- rhombohedral Rh$_{4}$Cu (R-3m): DFT-r2SCAN density of states within about 0.2 eV of the Fermi level 1.141 states/eV per atom
- Ti2Nb3Ru5, (100) film, about 13 Å thick ({211} on the underlying cubic axes): DFT-HSE06 density of states within about 0.2 eV of the Fermi level 0.531 states/eV per atom
- monoclinic HfNb$_{6}$Mo$_{2}$ (C2/m), (001) facet, 9.3 Å film: DFT-r2SCAN density of states within about 0.2 eV of the Fermi level 0.910 states/eV per atom
- tetragonal NbNi (P4/mmm), (110) facet, 7.6 Å film: DFT-HSE06 density of states within about 0.2 eV of the Fermi level 0.953 states/eV per atom
- Ti2Rh4Ni2B (I4/mmm), (101) surface, 17.7 Å film: vdW-DF2 density of states within about 0.2 eV of the Fermi level 0.821 states/eV per atom
- Ru2RhAl3 (P-3m1), (10-10) surface, 18.2 Å film: DFT-HSE06 density of states within about 0.2 eV of the Fermi level 0.280 states/eV per atom
- orthorhombic Mg$_{8}$Ag$_{2}$In (Imm2), (010) facet, 14.2 Å film: DFT-r2SCAN (remark: doubtful) density of states within about 0.2 eV of the Fermi level 0.421 states/eV per atom
- tetragonal La$_{2}$AsSb (P4/mmm), (110) facet, 18.9 Å film: PBEsol+D3(BJ) density of states within about 0.2 eV of the Fermi level 0.097 states/eV per atom
- rock-salt PuBi: DFT-r2SCAN (remark: not the ground state) density of states within about 0.2 eV of the Fermi level 2.594 states/eV per atom, mean Fermi velocity 1.225 10⁵ m/s, spin polarisation near the Fermi level 93.65 %, largest spin moment on one atom 5.072 μB [observed: ordered moment 0.5 μB (for Pu)]
- BaPtGa (P213), (001) surface, 6.8 Å film: r²SCAN+rVV10+SOC density of states within about 0.2 eV of the Fermi level 0.396 states/eV per atom
- tetragonal TiVCrMn (P4mm), (110) facet, 4.1 Å film: DFT-PBEsol density of states within about 0.2 eV of the Fermi level 1.417 states/eV per atom
- LaPdBi$_{2}$, thin film exposing the (101) face, about 8 Å thick (on the ordered crystal's own axes), with Pb for the outermost Bi: DFT-HSE06 density of states within about 0.2 eV of the Fermi level 0.263 states/eV per atom
- orthorhombic AgSn$_{2}$Bi (Cmcm), (001) facet, 12.8 Å film: DFT-PBEsol (remark: doubtful) density of states within about 0.2 eV of the Fermi level 0.556 states/eV per atom
- hexagonal Rh$_{3}$Pt (P6$_{3}$/mmc), (0001) facet, 6.6 Å film: WC density of states within about 0.2 eV of the Fermi level 1.906 states/eV per atom
- tetragonal W$_{2}$IrPt (P4/mmm), (110) facet, 5.8 Å film: DFT-r2SCAN (remark: doubtful) density of states within about 0.2 eV of the Fermi level 0.871 states/eV per atom
- hexagonal Mg$_{2}$Si (P-62m), (10-10) facet, 18.2 Å film: rev-vdW-DF2 density of states within about 0.2 eV of the Fermi level 0.228 states/eV per atom
- PtB (P-3m1), (11-20) surface, 4.6 Å film: MGGAC density of states within about 0.2 eV of the Fermi level 0.287 states/eV per atom
- orthorhombic Cr$_{5}$Fe$_{3}$ (Cmmm), (010) facet, 3.9 Å film: r²SCAN+rVV10 (remark: doubtful: the cells may be in different spin or electronic states, so their differences needn't come from the stated change) density of states within about 0.2 eV of the Fermi level 0.902 states/eV per atom, spin polarisation near the Fermi level -30.77 %, largest spin moment on one atom 2.889 μB
- trigonal La$_{6}$Ag$_{2}$Zn (P-3m1), (10-10) facet, 14.1 Å film: r²SCAN+rVV10 (remark: doubtful) density of states within about 0.2 eV of the Fermi level 1.036 states/eV per atom
- Ru$_{2}$CuAl$_{3}$, thin film exposing the (010) face, about 12 Å thick ({110} on the underlying cubic axes), with Ir for the outermost Ru: DFT-HSE06 density of states within about 0.2 eV of the Fermi level 0.264 states/eV per atom
- AgInSn2 (P4/mmm), (110) surface, 9.3 Å film: optB88-vdW density of states within about 0.2 eV of the Fermi level 0.453 states/eV per atom
- V5Cr4 (I4/mmm), (110) surface, 6.1 Å film: HSEsol density of states within about 0.2 eV of the Fermi level 0.747 states/eV per atom
- SrAu3Si2 (C2/m), (100) surface, 21.9 Å film: DFT-HSE06 density of states within about 0.2 eV of the Fermi level 0.259 states/eV per atom
- Sc$_{2}$PdSi$_{2}$, thin film exposing the (100) face, about 13 Å thick (on the ordered crystal's own axes), with Lu for the outermost Sc: HISS density of states within about 0.2 eV of the Fermi level 0.436 states/eV per atom
- PtZn3 (I4/mmm): DFT-HSE06 density of states within about 0.2 eV of the Fermi level 0.187 states/eV per atom, mean Fermi velocity 11.61 10⁵ m/s
- hexagonal LaAuGe (P-6m2): DFT-PBEsol density of states within about 0.2 eV of the Fermi level 0.703 states/eV per atom, mean Fermi velocity 3.171 10⁵ m/s
- Ti2TaMo3, (110) film, about 9 Å thick, with W for the outermost Ti: DFT-PBEsol density of states within about 0.2 eV of the Fermi level 0.865 states/eV per atom
- Au4Si (C2221), (100) surface, 11.7 Å film: DFT (LDA) density of states within about 0.2 eV of the Fermi level 0.201 states/eV per atom
- rhombohedral CaAg$_{2}$Ga (R-3m), (10-10) facet, 6.5 Å film: DFT (LDA) density of states within about 0.2 eV of the Fermi level 0.499 states/eV per atom
- monoclinic Co$_{3}$Pt$_{4}$Ni$_{2}$ (C2/m), (100) facet, 7.8 Å film: DFT-PBEsol density of states within about 0.2 eV of the Fermi level 1.210 states/eV per atom, spin polarisation near the Fermi level -60.01 %, largest spin moment on one atom 2.043 μB
- monoclinic Pd$_{2}$AsSe (P2$_{1}$/c), (001) facet, 5.7 Å film: TM (remark: doubtful: the average over energy may be far from the value at the Fermi level itself, and can even change the other way) density of states within about 0.2 eV of the Fermi level 0.577 states/eV per atom
- PrSn2 (Cmmm), (100) surface, 4.5 Å film: SOGGA density of states within about 0.2 eV of the Fermi level 2.663 states/eV per atom, spin polarisation near the Fermi level 83.89 %, largest spin moment on one atom 2.284 μB